At the HSE12 level, LaScRu (space group P4/nmm) shows a volume of 23.3 Å³/atom.

According to HSE06, GaIn3LuN5 (space group R3m, no. 160) has a volume of 14.9 Å³/atom.

According to HSE06, ZnCu5Se (space group P4/mmm, no. 123) has a volume of 14.1 Å³/atom.

According to PBEsol, Pd5Ag (space group P4/mmm) has a volume of 14.9 Å³/atom.

At the PBEsol level, VZr2Ta2N5 (space group P-6m2, no. 187) shows a volume of 10.7 Å³/atom.

According to r2SCAN+rVV10, Pd2TaP2 (space group P-3m1, no. 164) has a volume of 15.6 Å³/atom.

According to MACE-MPA-0 (machine-learned potential), TaNiCu2 (space group P4mm) (remark: doubtful: it relaxed to a cell whose proportions differ from the given one's by over 8%) has a volume of 13.3 Å³/atom.

According to PBEsol+D3(BJ), SrCdAgSn2 (space group I-4m2) has a volume of 24.7 Å³/atom.

According to LDA, Co2LaB2 (space group I4/mmm, no. 139) (-3% (001) biaxial strain) has a volume of 12.2 Å³/atom.

According to PBEsol, chalcopyrite copper aluminum sulfide (space group I-42d, no. 122) (-1.5% (110) biaxial strain) has a volume of 17.7 Å³/atom. In the lab, unstrained CuAlS2 (I-42d) shows a volume of 18.38 Å³/atom (diffraction).

According to LDA, Al5PSb4 (space group R3m, no. 160) (3 GPa) has a volume of 25.8 Å³/atom.

At the MACE-MPA-0 (machine-learned potential) level, ZnCo4La2Ge3 (space group P-4m2, no. 115) shows a volume of 16.9 Å³/atom.